Calculated properties

Al4NAs2Sb (space group Pmm2)
functional: r²SCAN
lattice constant a: 3.871 Å
lattice constant b: 3.895 Å
lattice constant c: 10.70 Å
density: 4.050 g/cm³
mean distance to the nearest neighbour: 2.310 Å
mean distance from Sb to its 4 nearest neighbours: 2.583 Å

SnGe7Si4 (space group P3m1), P_Si (next to 1 Si and 3 Sn), x_P = 25%
functional: r²SCAN
lattice constant a: 3.994 Å
lattice constant c: 19.72 Å
mean distance from the doped site to its 4 nearest neighbours: 2.489 Å
change in volume per atom: -0.164 %

2H-MoS2 (space group P63/mmc), Fe substituting for Mo, 1 in 8
functional: rVV10
lattice constant a: 3.215 Å
lattice constant c: 12.35 Å
mean distance from the doped site to its 6 nearest neighbours: 2.365 Å
change in volume per atom: -0.565 %

HfTe2 (space group Fd-3m)
functional: r²SCAN
lattice constant a: 11.54 Å

Cs2LiSbCl6 (space group P4/mmm)
functional: GGA-PBEsol
lattice constant a: 7.366 Å
lattice constant c: 5.259 Å

α-MnSO4
functional: GGA-PBEsol
lattice constant a: 5.279 Å
lattice constant b: 8.073 Å
lattice constant c: 6.781 Å
measured: a = 5.267, b = 8.046, c = 6.848 Å (diffraction, on the paper's own axes)

Pt5PdSi3 (space group C2), Ni substituting for Pd, 1 in 4
functional: GGA-PBE
lattice constant a: 12.71 Å
lattice constant b: 5.604 Å
lattice constant c: 4.098 Å
mean distance from the doped site to its 10 nearest neighbours: 2.671 Å
change in volume per atom: -0.752 %

ZnPS3 (space group C2/m)
functional: PBE+D3(BJ)
lattice constant a: 5.924 Å
lattice constant b: 10.26 Å
lattice constant c: 6.647 Å
density: 3.312 g/cm³
mean distance to the nearest neighbour: 2.141 Å
β of the conventional cell: 107.1 °
measured: a = 5.98, b = 10.347, c = 6.806 Å (295 K, powder XRD, on the paper's own axes), density 3.18 g/cm³ (monoclinic)

hexagonal FeTe
functional: GGA-PBE
lattice constant a: 4.118 Å
lattice constant c: 5.063 Å
measured: a = 3.808, c = 5.662 Å (NiAs type)

Ga2PSb (space group P3m1), Mg_Ga (next to 3 P and 1 Sb), 1 out of 18
functional: r²SCAN
lattice constant a: 4.075 Å
lattice constant c: 6.811 Å
mean distance from the doped site to its 4 nearest neighbours: 2.612 Å
change in volume per atom: 0.468 %

CoCuGe2 (space group Pmn21)
functional: GGA-PBE
lattice constant a: 3.530 Å
lattice constant b: 5.423 Å
lattice constant c: 5.916 Å
density: 7.851 g/cm³
mean distance to the nearest neighbour: 2.379 Å
shortest distance between two atoms: 2.360 Å

Mo3Sb7 (space group Im-3m), As substituting for Sb (7-fold site), 1 in 28
functional: GGA-PBE
lattice constant a: 9.635 Å
mean distance from the doped site to its 7 nearest neighbours: 2.879 Å
change in volume per atom: -0.751 %

Fe6PtPd (space group P4/mmm), Pb_Pt, 1 out of 4
functional: GGA-PBE
lattice constant a: 5.293 Å
lattice constant c: 3.755 Å
mean distance from the doped site to its 12 nearest neighbours: 2.725 Å
change in volume per atom: 1.239 %

alpha-Ga2O3 (space group R-3c), Al_Ga, 1 out of 16
functional: GGA-PBE
lattice constant a: 5.046 Å
lattice constant c: 13.60 Å
mean distance from the doped site to its 6 nearest neighbours: 1.958 Å
change in volume per atom: -0.823 %

Cd3Hg2Se2Te3 (space group R3m)
functional: r²SCAN
lattice constant a: 4.534 Å
lattice constant c: 55.39 Å

PbI2, sheet
functional: GGA-PBEsol
lattice constant a: 4.539 Å
height between the outermost atoms: 3.728 Å

Mg4S2SeTe (space group P3m1)
functional: GGA-PBEsol
lattice constant a: 4.200 Å
lattice constant c: 13.53 Å
density: 2.956 g/cm³
mean distance to the nearest neighbour: 2.506 Å
shortest distance between two atoms: 2.444 Å

ScGaN2 (space group R-3m), under +1% of biaxial strain in the (0001) plane ({111} on the underlying cubic axes)
functional: GGA-PBE
lattice constant a: 3.173 Å
lattice constant c: 14.88 Å

MgZnO2 (space group P3m1)
functional: GGA-PBE
lattice constant a: 3.296 Å
lattice constant c: 10.43 Å
density: 4.118 g/cm³
mean distance to the nearest neighbour: 1.995 Å
shortest distance between two atoms: 1.982 Å

Ge3Si3N8 (space group Pm), C substituting for N (site 3 of 8), 1 in 16
functional: DFT-LDA
lattice constant a: 7.794 Å
lattice constant b: 2.992 Å
lattice constant c: 7.790 Å
mean distance from the doped site to its 3 nearest neighbours: 1.837 Å
change in volume per atom: 0.993 %

InAlN2 (space group P3m1), C_N (next to 4 Al), x_C = 6.25%
functional: GGA-PBE
lattice constant a: 3.364 Å
lattice constant c: 10.94 Å
mean distance from the doped site to its 4 nearest neighbours: 2.025 Å
change in volume per atom: 1.019 %

CdO (space group Cmc21), In substituting for Cd, under +1% of biaxial strain in the (11-20) plane, 25% In
functional: GGA-PBEsol
remark: doubtful
lattice constant a: 3.607 Å

BP (space group R-3m)
functional: GGA-PBE
lattice constant a: 3.221 Å
lattice constant c: 15.78 Å
density: 2.936 g/cm³
mean distance to the nearest neighbour: 1.870 Å
shortest distance between two atoms: 1.775 Å
measured: BP (cubic, F-43m): density 2.97 g/cm³ (theoretical density)

BiSbSeTe2 (space group P1)
functional: GGA-PBEsol
lattice constant a: 4.245 Å
lattice constant b: 7.329 Å
lattice constant c: 10.20 Å

TiTaAl6 (space group P4/mmm), W_Ti, biaxial ε_∥ = +1% on (001), doping level 1/4
functional: GGA-PBE
lattice constant a: 3.887 Å
lattice constant c: 8.521 Å
mean distance from the doped site to its 12 nearest neighbours: 2.826 Å
change in volume per atom: -0.685 %

PbMgSe2 (space group R-3m), Ag_Mg, 1 out of 7
functional: r²SCAN
lattice constant a: 4.106 Å
lattice constant c: 20.41 Å
mean distance from the doped site to its 6 nearest neighbours: 2.866 Å
change in volume per atom: -0.228 %

TaGeSi (space group P3212)
functional: GGA-PBEsol
lattice constant a: 4.856 Å
lattice constant c: 6.653 Å
density: 10.33 g/cm³
mean distance to the nearest neighbour: 2.612 Å
shortest distance between two atoms: 2.602 Å

NiTi (space group P21/m)
functional: GGA-PBEsol
lattice constant a: 2.876 Å
lattice constant b: 3.981 Å
lattice constant c: 4.752 Å
density: 6.683 g/cm³
mean distance to the nearest neighbour: 2.497 Å
β of the conventional cell: 103.3 °
measured: a = 2.904, b = 4.121, c = 4.649 Å (powder, X-ray diffraction, on the paper's own axes), density 6.45 g/cm³ (martensite, typical value for wire)

Al2PSb (space group P3m1), Si_P, 1 out of 9
functional: GGA-PBEsol
lattice constant a: 4.080 Å
lattice constant c: 6.837 Å
mean distance from the doped site to its 4 nearest neighbours: 2.436 Å
change in volume per atom: 0.186 %

GeSi3O8 (space group P2/m)
functional: GGA-PBE
lattice constant a: 4.290 Å
lattice constant b: 2.747 Å
lattice constant c: 8.607 Å

Cd2HgS3 (space group P3m1), P_S (site 3 of 6), 1 out of 18
functional: GGA-PBEsol
lattice constant a: 4.133 Å
lattice constant c: 20.30 Å
mean distance from the doped site to its 4 nearest neighbours: 2.469 Å
change in volume per atom: -0.067 %

MoOS (space group F-43m)
functional: GGA-PBE
lattice constant a: 5.527 Å
density: 5.664 g/cm³
mean distance to the nearest neighbour: 2.393 Å
shortest distance between two atoms: 2.393 Å